Calculated properties

Calculations on rhombohedral Bi2Se3 (R-3m) (+3% uniaxial strain along [1-100]) with rev-vdW-DF2 yield a total energy per atom referenced to zero strain of 4.678 meV per atom and a uniaxial tensile stress (negative in compression) of 1.765 GPa.
Calculations on tetragonal SiGe (I4̄, No. 82) (in the unit cell of SiSn) with PET-OMAD-S (machine-learned potential) yield a Hill shear modulus of 35.63 GPa, an E_Hill of 70.62 GPa, an elastic stiffness constant C11 of 67.28 GPa, an elastic stiffness constant C12 of -0.23 GPa, an elastic stiffness constant C13 of 2.18 GPa and an elastic stiffness constant C33 of 65.28 GPa.
Calculations on trigonal NbHf₂Se₂Te₄ (P3m1, No. 156) with LDA (VWN) yield a calculated energy gap of 0.00 eV.
Calculations on hexagonal AlAuNd (P6̄2m, No. 189) with PET-OMat-S (machine-learned potential) yield a volume of 22.7 Å^3/atom.
With DFT-r2SCAN, we obtain for cubic GaCoCr₄S₈ (F4̄3m, No. 216) a largest local spin magnetic moment μ_spin of 2.952 μ_B.
Calculations on rhombohedral Ag₃RhBa₄ (R3̄m, No. 166) with DFT-r2SCAN yield a DOS within ~0.2 eV of EF of 0.569 states/eV per atom, a Hill shear modulus of 9.99 GPa, an E_Hill of 26.93 GPa, an elastic stiffness constant C11 of 39.97 GPa, an elastic stiffness constant C12 of 25.84 GPa and an elastic stiffness constant C13 of 20.98 GPa.
With GFN1-xTB (tight binding), we obtain for rhombohedral SiGe₈C (R3m, No. 160) a volume of 21.8 Å^3/atom.
With PET-OMat-S (machine-learned potential), we obtain for orthorhombic Ni₅IrTaTi (Pmm2, No. 25) a volume of 12.6 Å^3/atom.
Calculations on tetragonal Hg₂MgS₂Se (I4mm, No. 107) with DFT-r2SCAN yield a calculated density of 7.355 g/cc, a mean nearest-neighbour distance of 2.675 Å, an a-axis lattice constant of 3.846 Å, a cell parameter along the c axis of 17.36 Å and a mean bond length between the Hg site and its 6 nearest neighbours of 2.800 Å.
With PET-OMat-S (machine-learned potential), we obtain for cubic LiS (lithium disulfide) (F4̄3m, No. 216) a formation energy of -0.36 eV/atom.
With DSH, we obtain for orthorhombic CaB₂S₄ (Cccm, No. 66) a calculated lowest direct bandgap of 3.874 eV.
Calculations on La2Rh4PtBi3 (P-4m2) with DFT-PBEsol yield an elastic stiffness constant C33 of 152.1 GPa, an elastic stiffness constant C44 of 31.90 GPa, a Poisson's ratio νH in the Hill approximation of 0.386, a speed of sound (longitudinal, polycrystalline) of 3.637 km/s, a polycrystalline transverse sound velocity of 1.568 km/s and a ΘD (elastic) of 189.4 K.
With MS-PBEl, we obtain for Sr2IrPtGa4 (Amm2) (remark: doubtful: it includes the strain energy of another functional's geometry) a formation energy of -0.65 eV/atom.
Calculations on monoclinic VMo₃S₇Te (Pm, No. 6) with DFT (LDA) yield a DOS within ~0.4 eV of EF of 0.355 states/eV per atom.
Calculations on GaPd6Te (P4/mmm) with DFT-r2SCAN yield a volume of 15.7 Å^3/atom.
With SevenNet-0 (machine-learned potential), we obtain for RbPrTe2 (R-3m) a formation energy of -1.45 eV/atom.
With PET-OMat-S (machine-learned potential), we obtain for tetragonal Ga₂CuNaTe₄ (I4̄2m, No. 121) a formation energy of -0.37 eV/atom.
With DFT-PBEsol, we obtain for rhombohedral MoSrF₆ (R3̄, No. 148) a formation energy of -3.01 eV/atom.
With DFT-PBEsol, we obtain for tetragonal SnPb₂SiSb₄ (I4̄, No. 82) a volume of 27.4 Å^3/atom.
Calculations on triclinic C₇H₅NO₅ (P1̄, No. 2) (-1.6% equibiaxial strain in (100)) with r2SCAN+rVV10 (remark: doubtful) yield a harmonic mean of the directional hole effective masses of 3.662 m_0.
With rev-vdW-DF2, we obtain for monoclinic ZrV₃S₃Se₅ (Cm, No. 8) (in the unit cell of Hf₃ZrS₃Se₅) a net spin moment of 0.25 μB/atom.
Calculations on Sr2Ca2MgCdP4 (Cm) (+2% uniaxial strain along [100]) with DFT-r2SCAN yield an electron effective mass of 0.38 m_0.
With PET-MAD-S 1.6 (machine-learned potential), we obtain for triclinic Sn₃Mg₄GeP₈ (P1, No. 1) a volume of 24.5 Å^3/atom.
Calculations on RhNi4 (I4/mmm) (-2% biaxial strain in the (001) plane) with DFT-PBEsol yield an out-of-plane strain normal to (001) of 2.466 %.
With DFT-r2SCAN, we obtain for β-manganese dioxide (P4₂/mnm, No. 136) a largest local spin magnetic moment μ_spin of 2.396 μ_B. In the lab, it shows an ordered moment of 2.34 μB (rutile, for Mn, neutron scattering).
With r2SCAN+D3(BJ), we obtain for triclinic C₁₁H₈BrN₃O (P1̄, No. 2) a volume of 10.4 Å^3/atom. Experimentally, it has a volume of 11.07 Å³/atom (298 K, diffraction).
Calculations on Al8SiCN4S2 (Amm2) (-1.5% uniaxial strain along [100]) with DFT-r2SCAN yield a volume of 13.7 Å^3/atom.
With MACE-MPA-0 (machine-learned potential), we obtain for tetragonal Al₂Ru (I4/mmm, No. 139) a volume of 13.8 Å^3/atom.
Calculations on cubic Ge₃Sn (Fm3̄m, No. 225) with DFT-PBEsol yield a DOS within ~0.2 eV of EF of 0.590 states/eV per atom.
With optB88-vdW, we obtain for tetragonal tungsten(VI) oxide (P4/ncc, No. 130) (remark: doubtful: the cell's symmetry or starting geometry may have kept it from a lower structure) an electron effective mass of 0.24 m_0. Experimentally, WO3 (P21/c) has an electron mass of 0.9 m_e (298 K, approximate value).
With DFT-r2SCAN, we obtain for a nanosheet of TiCl₃ (titanium trichloride) (+2% uniaxial strain along the shortest lattice vector) a net spin moment of 0.25 μB/atom.
Calculations on In3GaN2Sb2 (Pm) with MACE-MPA-0 (machine-learned potential) yield a volume of 24.2 Å^3/atom.